First-principles data

compound & symmetry & system & functional & remark & highest Γ-point phonon frequency [cm-1] & experiment \\
\hline
As$_{2}$O$_{3}$ & P31c, no. 159 & pressure: 10 GPa & DFT (PBEsol) & without LO-TO splitting & 701 & As2O3 (P21/c) at ambient pressure: highest zone-centre phonon = 814 cm⁻¹ (Raman) \\
ScZn$_{2}$Si & P4/mmm, no. 123 & - & DFT-LDA & without LO-TO splitting & 352 & - \\
wurtzite ZnO & P63mc & -3% biaxial strain in the (10-10) plane & PET-OMAD-S (machine-learned potential) & without LO-TO splitting & 531 & ZnO (P63mc): highest zone-centre phonon = 552 cm⁻¹ (the silent B1 mode, at 10 K, by inelastic neutron scattering, on a single crystal) \\
NiSiO$_{3}$ & R-3, no. 148 & [0001] axis strained by -2.25%, remaining dimensions unchanged & DFT (PBEsol) & without LO-TO splitting & 775 & - \\
Cu$_{3}$PS$_{4}$ & I-42m, no. 121 & - & DFT (PBEsol) & without LO-TO splitting & 458 & Cu3PS4 (Pmn21): highest zone-centre phonon = 539 cm⁻¹ (298 K, A' mode, IR and Raman) \\
Zn$_{2}$HgS$_{3}$ & I2$_{1}$2$_{1}$2$_{1}$, no. 24 & - & DFT (PBEsol) & without LO-TO splitting & 335 & - \\
SrFeRhP$_{2}$ & I-4m2, no. 119 & - & DFT (PBEsol) & without LO-TO splitting & 401 & - \\
VWAuPt & Pmmm, no. 47 & using the VWRhPt cell parameters & PET-OMat-S (machine-learned potential) & without LO-TO splitting & 228 & - \\
MgY$_{2}$Cu & P4/mmm, no. 123 & - & DFT (PBEsol) & without LO-TO splitting & 223 & - \\
CrC$_{2}$ & P6/mmm, no. 191 & using the CrB$_{2}$ cell parameters & DFT (r2SCAN) & without LO-TO splitting & 424 & - \\
MgAlIn$_{2}$ & I-4m2, no. 119 & +3% isotropic strain within the (001) plane & hybrid DFT (HSE06) & without LO-TO splitting & 186 & - \\
Cr2FeAl & Pmmm & +2.4% biaxial strain in the (001) plane & DFT (r2SCAN) & without LO-TO splitting & 387 & - \\